Simulation summary

In2GaSbAs2(11-20) surface (P3m1), 6.6 Å thick film by PBE → calculated band gap E_g 0.4 eV
intermetallic Nb3W(1 1 0) surface (Fm-3m), 6.9 Å thick film by PW91 → calculated band gap E_g 0.0 eV
scandium gallium nitride (Sc2GaN3) (I4/mmm), (0 0 1) slab, 19.7 Å thick film by LDA → calculated band gap E_g 0.2 eV
In2Ga4Se3S3 (Cm) by HSE06@PBE → calculated band gap E_g 1.7 eV
Sn3SSe5 (P31m), freestanding sheet, 2L by PBE0@PBE → calculated band gap E_g 2.2 eV; vs experiment: bulk Sn3SSe5 (alloy, P-3m1): optical gap = 1.41 eV (300 K, piezoreflectance)
manganese selenite(1 0 0) surface (Pnma), 6.0 Å thick film by HSE06 (remark: not the ground state) → calculated band gap E_g 3.8 eV
potassium aluminum titanium oxide (KAlTi2O6) (Amm2), (1 1 0) slab, 6.4 Å thick film by HSE06 → calculated band gap E_g 1.5 eV
BiSb3Se2Te4 (Pm), sheet, 1 layer by r2SCAN+D3(BJ) → calculated band gap E_g 1.0 eV
wurtzite CdS (P63mc) by HSEsol → calculated band gap E_g 2.0 eV; vs experiment: band gap = 2.4 eV (bulk)
boron nitride (P-6m2), freestanding sheet, 2L by HSE06 → calculated band gap E_g 5.7 eV; vs experiment: BN (P-6m2): optical gap = 6.15 eV (nanostructure, 1 layer, 4 K, deep-UV reflectance contrast)
IrTe2 (Pa-3), (001) surface, 13.1 Å film by vdW-DF-cx → calculated band gap E_g 0.0 eV; vs experiment: bulk IrTe2 (C2/m): band gap = 0 eV (a metal, no gap)
LiSbO2 (P4mm), sheet, 2 layers by rev-vdW-DF2 → calculated band gap E_g 1.3 eV
AlBPN (P3m1) by HSE06@PBE → calculated band gap E_g 2.1 eV
tetradymite-type Sb2SeTe2, freestanding sheet, 3L by HSE06 → calculated band gap E_g 0.4 eV; vs experiment: bulk Sb2SeTe2 (R-3m): band gap = 0.34 eV (296 K, optical transmission)
MoFeAl (I4mm), (100) surface, 4.2 Å film by PBEsol (remark: doubtful) → calculated band gap E_g 0.0 eV
2H-WSSe (P6_3mc), freestanding sheet, 1-layer by HSE06@PBE → calculated band gap E_g 2.3 eV; vs experiment: WSSe (P3m1): optical gap = 1.9 eV (film, 1 layer, 0 K, photoluminescence)